First-principles data

r2SCAN+rVV10 run on O8PbSn3 [No. 148] finished: volume = 11 Å³/atom
HSE06+D3 run on Br2Ca2Te [No. 160] finished: volume = 31 Å³/atom
HSE06 run on AlNO2Zr [No. 194] finished: volume = 14 Å³/atom
r2SCAN run on S2ScSr [No. 166] finished: volume = 22 Å³/atom
r2SCAN run on Co5HfMn3Sb5Ta [No. 44] finished: volume = 17 Å³/atom
r2SCAN+U run on La2NiO6Ti [No. 2] finished: volume = 12 Å³/atom
PBEsol run on Ir2Mg3 [No. 139] finished: volume = 16 Å³/atom
r2SCAN run on BaLa2Si2S2 [R-3m] finished: volume = 26 Å³/atom
r2SCAN+rVV10 run on Bi4S2Se [No. 166] finished: volume = 29 Å³/atom
r2SCAN run on Al6TiZn [No. 123] finished: volume = 16 Å³/atom
r2SCAN run on Ir2LiSn3 [No. 194] finished: volume = 18 Å³/atom
r2SCAN+rVV10 run on trifluorosulfonium tetrafluoroborate ((SF3)(BF4)) [No. 36] finished: volume = 15 Å³/atom; vs measured: (SF3)(BF4) (Pnma): volume = 13.77 Å³/atom (diffraction)